[PBEsol] cerium monoxide [R3m, rhombohedral], at 9 GPa (remark: not the ground state): cell parameter a = 3.738 angstrom, length of lattice vector c = 17.96 angstrom, ρ_calc = 7.159 g/cm³, mean nearest-neighbour distance = 2.246 angstrom, min. Ce–1NN distance = 2.191 angstrom, first-shell Ce bond distance (max.) = 2.443 angstrom [measured: CeO (Fm-3m) at ambient pressure: density 7.9 g/cm³]
[PBEsol] La2RuAlO6 [P4/mmm]: cell parameter a = 3.853 angstrom, length of lattice vector c = 7.693 angstrom, ρ_calc = 7.297 g/cm³, mean nearest-neighbour distance = 2.057 angstrom, min. Al–1NN distance = 1.842 angstrom, first-shell Al bond distance (max.) = 1.926 angstrom
[PBE] ordered KTa0.5Nb0.5O3 [P4/mmm, tetragonal], at 15 GPa: cell parameter a = 3.934 angstrom, length of lattice vector c = 7.868 angstrom, ρ_calc = 6.111 g/cm³, mean nearest-neighbour distance = 2.127 angstrom, min. K–1NN distance = 2.774 angstrom, first-shell K bond distance (max.) = 2.789 angstrom
[PBE+D3(BJ)] MoReS4 [P-6m2]: cell parameter a = 3.140 angstrom, length of lattice vector c = 11.95 angstrom, ρ_calc = 6.681 g/cm³, mean nearest-neighbour distance = 2.399 angstrom
[PBEsol] ordered Sn0.5Ge0.5O2 [Cmmm, orthorhombic]: cell parameter a = 6.456 angstrom, b-axis lattice constant = 6.560 angstrom, length of lattice vector c = 3.054 angstrom, ρ_calc = 6.557 g/cm³, mean nearest-neighbour distance = 1.932 angstrom
[PBE] ordered Sc0.25In0.375Al0.375N [Cmm2, orthorhombic]: cell parameter a = 6.747 angstrom, b-axis lattice constant = 6.760 angstrom, length of lattice vector c = 9.473 angstrom, ρ_calc = 4.822 g/cm³, mean nearest-neighbour distance = 2.017 angstrom, min. In–1NN distance = 2.164 angstrom
[PBEsol] orthorhombic nickel monogermanide: cell parameter a = 5.324 angstrom, b-axis lattice constant = 3.433 angstrom, length of lattice vector c = 5.740 angstrom, ρ_calc = 8.313 g/cm³, mean nearest-neighbour distance = 2.324 angstrom [measured: a = 5.381, b = 3.428, c = 5.811 Å (on the paper's own axes)]
[PBE] Tm3Ni6Tl2 intermetallic [Im-3m, cubic]: cell parameter a = 9.124 angstrom